Computed values

IrCo3Si4 (space group R3) / r²SCAN (remark: without LO-TO splitting) / highest zone-center phonon 439 cm⁻¹
SnZnSe<sub>2</sub> (space group P6<sub>3</sub>mc) / rVV10 (remark: without LO-TO splitting) / highest zone-center phonon 217 cm⁻¹
LuRhH6 (space group R-3m) / PET-OMat-S (machine-learned potential) / bulk modulus 75 GPa
Ca<sub>4</sub>N<sub>2</sub>HI (space group R-3m) / TASK / computed smallest direct gap 3.517 eV
Li<sub>2</sub>CdGeSe<sub>2</sub>Te<sub>2</sub> (space group Fmm2) / PET-OMat-S+D3(BJ) (machine-learned potential) / volume 26.7 Å³ per atom
CuAlTe<sub>2</sub> (copper aluminium ditelluride) (space group P-4m2) / PBEsol / lowest optical phonon at the zone centre (negative if imaginary) 56.70 cm⁻¹ / mean lattice thermal conductivity at 300 K 14.43 W/(m K) / lattice thermal conductivity across the c axis at 300 K 14.95 W/(m K) / lattice thermal conductivity along the c axis at 300 K 13.38 W/(m K) / mean lattice thermal conductivity at 300 K with a single isotope of each element 14.89 W/(m K); vs experiment: CuAlTe2 (chalcopyrite, I-42d): thermal conductivity = 0.032 W/(cm K), or 3.2 W/(m K)
LuZr<sub>3</sub>Al<sub>8</sub> (space group P3m1) / HSE12s+SOC / volume 18.0 Å³ per atom
ordered Cd<sub>0.25</sub>Hg<sub>0.75</sub>Te (space group I-42m), at 2 GPa / r²SCAN (remark: without LO-TO splitting) / highest zone-center phonon 160 cm⁻¹
Sc<sub>2</sub>SbTe (space group P4/mmm) / rSCAN / formation energy -1.23 eV per atom
ZrNbCSi (space group P-3m1) / LDA / formation energy -0.72 eV per atom
AlB2-type TiB2 (space group P6/mmm), -0.75% uniaxial strain along [11-20] / r²SCAN / volume 8.5 Å³ per atom; vs experiment: unstrained TiB2 (P6/mmm): volume = 8.55 Å³/atom (diffraction)
BaC<sub>2</sub> (barium dicarbide) (space group C2/c) / r²SCAN / volume 23.3 Å³ per atom
PbSiAs<sub>2</sub> (space group I-42d) / r²SCAN / formation energy -0.02 eV per atom
HgAs<sub>2</sub>S<sub>4</sub> (space group C2/m) / PBEsol (remark: doubtful) / hole mass (harmonic mean over directions) 0.623 m_e
In2Al4P3Sb3 (space group P3m1), -1% biaxial strain in the (11-20) plane / MACE-MPA-0 (machine-learned potential) / lowest optical phonon at the zone centre (negative if imaginary) 25.63 cm⁻¹
ScTa<sub>2</sub>Ga<sub>4</sub> (space group I4/mmm) / optB88-vdW (remark: doubtful: it includes the strain energy of another functional's geometry) / formation energy -0.33 eV per atom